Simulation summary

NbOsRb2O6 [P6_3mc]; r²SCAN; cell volume per atom 14.5 Å^3/atom
KFeO2 [Ima2]; r2SCAN+U; cell volume per atom 16.0 Å^3/atom; vs observed: KFeO2 (Pbca): volume = 15.55 Å³/atom (diffraction)